Simulation summary

Q: What does optPBE-vdW give for SnSc4O2Se in #187?
A: The mean atomic volume is 16 Å3/atom.

Q: What does DFT-PBEsol give for Hf3Sr2O8 in #12 (pressure: 4.5 GPa)?
A: The mean atomic volume is 14 Å3/atom.

Q: What does rev-vdW-DF2 give for Ag2RuSc3 in #123 (-1% uniaxial deformation along [001])?
A: The mean atomic volume is 18 Å3/atom.

Q: What does B3PW91 give for Si in Ia-3?
A: The mean atomic volume is 18 Å3/atom.
In the lab, Si (Ia-3) shows a volume of 18.26 Å³/atom (diffraction).

Q: What does PET-OMat-S (machine-learned potential) give for Hf6CdAg5 in Cmm2?
A: The mean atomic volume is 20 Å3/atom.

Task: estimate the DFT-r2SCAN result for Al3In2P5 in #119 (pressure: 1 GPa).
Answer: mean atomic volume 22 Å3/atom

Q: What does rVV10 give for CdCa2I5Br in #8?
A: The mean atomic volume is 38 Å3/atom.

Q: What does TM give for Sr2SiF8 in C2/m (+2% uniaxial strain along [001])?
A: The mean atomic volume is 14 Å3/atom.

Q: What does MACE-MPA-0 (machine-learned potential) give for Cr2Ti in #227 ((001) in-plane biaxial strain of -3%)?
A: The mean atomic volume is 13 Å3/atom.
In experiments on unstrained Cr2Ti (P63/mmc), the volume is 14.05 Å³/atom (diffraction).

Task: estimate the Hartree-Fock result for ZnHgMgSe3 in #156 ((11-20) in-plane biaxial strain of -3%).
Answer: mean atomic volume 27 Å3/atom

Task: estimate the DFT-r2SCAN result for GaMg2La3 in #164.
Answer: mean atomic volume 30 Å3/atom

Task: estimate the DFT-r2SCAN result for ZnCaAsH in #166.
Answer: mean atomic volume 18 Å3/atom

Task: estimate the PET-OMAD-S (machine-learned potential) result for PbMgSe2 in #164.
Answer: mean atomic volume 24 Å3/atom

Task: estimate the DFT-HSE06 result for PdFeZr2 in #123 (remark: doubtful).
Answer: mean atomic volume 18 Å3/atom

Q: What does DFT (LDA) give for thallium bismuth disulfide in #160?
A: The mean atomic volume is 25 Å3/atom.
Measurements on TlBiS2 (R-3m) find a volume of 26.59 Å³/atom (295 K, diffraction).

Task: estimate the DFT-r2SCAN result for HgPb3Se3Te in #160.
Answer: mean atomic volume 29 Å3/atom